Simulation summary

| crystal | space group | system | functional | remark | result | measured |
|---|---|---|---|---|---|---|
| Fe7O18Ti5 | P1 | element: Fe | PBEsol+U+V | - | average linear-response Hubbard U 7.02 eV; mean linear-response V (metal–ligand) 0.96 eV; d-orbital contribution to the valence band maximum from PBEsol+U+V 28 % | - |
| Ge4Sc2Zr3 | P21/c | - | r2SCAN | - | B0 112 GPa | - |
| LaTh3Sb4 | Cmmm | - | r2SCAN+rVV10 | - | calculated VBM–CBM gap 0.00 eV | - |
| NbSeTe | P3m1 | - | vdW-DF3-opt2 | the magnetic order is undecided | net spin moment 0.07 μB per atom | - |
| auricupride (AuCu3) | - | - | r2SCAN | - | net spin moment 0.00 μB per atom | - |
| LiNd2S3 | C2/m | - | r2SCAN | - | density ρ 4.76 g/cm3; ΔE vs. competing phases 28 meV/atom; DOS at the Fermi level 0.33 per eV per atom | - |
| B3NbV(131) surface | Cmcm | - | r2SCAN | - | E_surf 2.56 J/m² | - |
| NaZr3N4 | R-3m | - | r2SCAN | - | G 103 GPa; modulus of elasticity 253 GPa | - |
| O3Rb2Sn2 | R-3m | - | HSE06 | - | calculated smallest direct gap 1.79 eV; calculated fundamental gap including spin–orbit effects 1.69 eV; density ρ 4.57 g/cm3; ΔE vs. competing phases -57 meV/atom | - |
| O6Sc3Y | Ia-3 | - | an independent-particle absorption spectrum (r2SCAN, shifted to HSE06's gap) | - | Abbe number (νd) 41.1; independent-particle birefringence Δn in the long-wavelength limit 0.000; variation of the optical absorption onset with polarisation 0.00 eV; long-wavelength refractive index (IPA) 1.96; high-frequency dielectric constant ε∞ in the independent-particle approximation 3.83; theoretical maximum solar cell efficiency for a film 50 nm thick 0.0 % | - |
| B2 CoFe | - | - | r2SCAN | - | average volume per atom 11.4 A^3/atom | volume 11.66 Å³/atom (diffraction) |
| AuGaSe2 | I-42d | - | rev-vdW-DF2 | - | density ρ 7.04 g/cm3; ΔE vs. competing phases 91 meV/atom | - |
| Ca3OSb2 | Cmcm | - | r2SCAN+rVV10 | - | optical transmission window width above the lowest-energy plasmon 0.13 eV; energy width of the hyperbolic regime 2.24 eV; C* 22; L* value 69; CIE a* -6; CIELAB yellow-blue coordinate b* 21 | - |
| Ba3Y2O6 | I4/mmm | - | MPB, on r2SCAN with the gap of HSE06 | - | shortest wavelength with anomalous dispersion in a waveguide 667 nm | - |
| SbSc3Se2 | C2/c | - | r2SCAN | - | density ρ 5.20 g/cm3; ΔE vs. competing phases 43 meV/atom; energy of cohesion 4.84 eV/atom; DOS at the Fermi level 0.52 per eV per atom | - |
| copper aluminum ditelluride | I-42d | - | r2SCAN | - | largest principal value of the r2SCAN BTE lattice thermal conductivity tensor at 300 K 9.90 W m-1 K-1 | - |